r2SCAN predicts that V₂MoMn [F4̄3m, No. 216] has a volume of 13.0 Å³/atom. vdW-DF gives ordered Zr₀.₅Ti₀.₅Ni₃ [Cmmm, No. 65] a volume of 12.9 Å³/atom. LDA gives YZr₃ [P6̄m2, No. 187] a volume of 23.2 Å³/atom. EAM (force field) gives MgTi [P-6m2] a volume of 20.0 Å³/atom. MACE-MPA-0 (machine-learned potential) gives HfTiRuN₃ [I4mm, No. 107] a volume of 10.5 Å³/atom. r2SCAN gives Cs₅AuO₂Te [P4/mmm, No. 123] a volume of 39.0 Å³/atom. PET-OMat-S (machine-learned potential) predicts that CaCuIn₅ [P4/mmm, No. 123] has a volume of 24.6 Å³/atom. PBEsol gives PdPtIn₂ [Fm3̄m, No. 225] a volume of 17.3 Å³/atom. PBEsol gives ordered SrTe₀.₄S₀.₄Se₀.₂ [C2/m, No. 12] a volume of 30.8 Å³/atom. rigid-ion Morse (force field) gives SiGeO4 [P1] (remark: doubtful) a volume of 13.4 Å³/atom. PET-OMAD-S (machine-learned potential) gives TiMoSi2 [Pmm2] a volume of 14.2 Å³/atom. PET-OMat-S (machine-learned potential) gives SnGeSi₄ [P3m1, No. 156] (under an applied pressure of 4 GPa) a volume of 22.1 Å³/atom. r2SCAN predicts that ordered In₀.₈Al₀.₂As₀.₆Sb₀.₄ [R3m, No. 160] (biaxially strained by -0.75% in the (0001) plane) has a volume of 29.6 Å³/atom. HSE06 gives ordered InSb₀.₆As₀.₄ [C2, No. 5] a volume of 32.2 Å³/atom. PBEsol gives LaRuIrP₂ [I4̄m2, No. 119] a volume of 17.4 Å³/atom. As measured, BaZnSi (P63/mmc) has a volume of 26.90 Å³/atom (diffraction). optB86b-vdW predicts that BaZnSi [P6₃/mmc, No. 194] has a volume of 26.5 Å³/atom. SCAN+rVV10 predicts that WPtCu [P6̄m2, No. 187] has a volume of 13.7 Å³/atom. LAK gives WMoSiGe3 [Amm2] a volume of 14.9 Å³/atom. LDA predicts that ScCdAlO₄ [R3m, No. 160] has a volume of 11.4 Å³/atom. PBEsol predicts that Rb₂AuCuSe₂ [C2/m, No. 12] (-1% uniaxial deformation along [001]) has a volume of 33.3 Å³/atom. Experimentally, Nb3In (Pm-3n) has a volume of 18.64 Å³/atom (diffraction). r2SCAN gives Nb₃In [P4/mmm, No. 123] a volume of 18.9 Å³/atom. optPBE-vdW predicts that Fr₂Cs₃HBr₄ [Cm, No. 8] has a volume of 47.4 Å³/atom. mBEEF gives Sc₂PSe [P4/mmm, No. 123] a volume of 19.7 Å³/atom. LDA+U predicts that ordered HfSn₀.₅Si₀.₅O₄ [Cmm2, No. 35] has a volume of 10.9 Å³/atom. PBEsol predicts that CaRh₃GaGe [P6̄m2, No. 187] has a volume of 16.8 Å³/atom. MACE-MPA-0 (machine-learned potential) predicts that Zr₂TaRu₆In₃ [Cmmm, No. 65] has a volume of 16.9 Å³/atom. PBEsol gives Y2Ni2Te [P-6m2] (+1% biaxial strain in the (0001) plane) a volume of 21.7 Å³/atom. B3LYP+SOC gives Ba2Y2O5 [Ima2] a volume of 19.0 Å³/atom. BEEF-vdW predicts that PdAg [P-6m2] has a volume of 17.0 Å³/atom. optB88-vdW predicts that Hf₂SnS₆ [P3̄m1, No. 164] has a volume of 22.5 Å³/atom. vdW-DF3-opt2 gives WGaS₄ [C2/m, No. 12] a volume of 18.7 Å³/atom. HISS gives NbW₂Mo [F4̄3m, No. 216] a volume of 16.0 Å³/atom.